LAK run on barium indium selenide Ba2In2Se5 (Pbca) finished: lattice parameter a = 12.553 Å, lattice parameter b = 13.989 Å, c-axis length = 13.541 Å; vs expt.: a = 12.225, b = 13.657, c = 13.182 Å (diffraction, on the paper's own axes)
optB86b-vdW run on beta-PdH finished: mean atomic volume = 9 Å^3/atom; vs expt.: volume 8.12 Å³/atom (diffraction)
G0W0 from r2SCAN, plus r2SCAN's shift by spin-orbit coupling run on YCd4O(BO3)3 (Cm), on the r2SCAN structure finished: calculated VBM–CBM gap = 4.3 eV
vdW-DF3-opt2 run on wurtzite ZnS (P63mc) finished: mean atomic volume = 20 Å^3/atom; vs expt.: volume 19.81 Å³/atom (diffraction)
revPBE run on zircon DyVO4 finished: shear modulus (isotropic average) = 47.7 GPa, Young's modulus (isotropic average) = 126 GPa, Poisson coefficient ν in the isotropic approximation = 0.323, second-order elastic constant C11 = 209 GPa, second-order elastic constant C12 = 39.6 GPa, second-order elastic constant C13 = 78.2 GPa; vs expt.: C11 242 GPa (tetragonal I4_1/amd, 298 K, Brillouin scattering), C12 50 GPa (tetragonal I4_1/amd, 298 K, Brillouin scattering)
PET-OMAD, Reuss's bound at 300 K, on a structure that the potential relaxed and DFT didn't run on cubic Sc2O3 finished: bulk modulus = 167 GPa; vs expt.: bulk modulus 189 GPa (powder, equation of state)
vdW-DF3-opt2 run on ScAlO3 perovskite (Pnma) finished: second-order elastic constant C33 = 389 GPa, second-order elastic constant C44 = 119 GPa, second-order elastic constant C66 = 158 GPa
optB88-vdW run on D03 Fe3Al finished: second-order elastic constant C33 = 215 GPa, second-order elastic constant C44 = 137 GPa, second-order elastic constant C66 = 137 GPa; vs expt.: C44 138 GPa (sound velocities)
r2SCAN, at 300 K with vibrations run on orthorhombic BeSiN2 (Pna21) finished: mean atomic volume = 8 Å^3/atom; vs expt.: volume 8.36 Å³/atom (diffraction)
r²SCAN run on A15 Mo3Ga finished: cohesive energy = 5.12 eV atom⁻¹
HSE run on Nb4AlC3 MAX phase finished: shear modulus (isotropic average) = 164 GPa, Young's modulus (isotropic average) = 400 GPa, Poisson coefficient ν in the isotropic approximation = 0.220, second-order elastic constant C11 = 471 GPa, second-order elastic constant C12 = 134 GPa, second-order elastic constant C13 = 141 GPa; vs expt.: shear modulus 127 GPa, Young's modulus 306 GPa (413 MAX phase), Poisson's ratio 0.2 (413 MAX phase)
revTPSS run on C15 RbBi2 finished: E_f = -0.4 eV atom⁻¹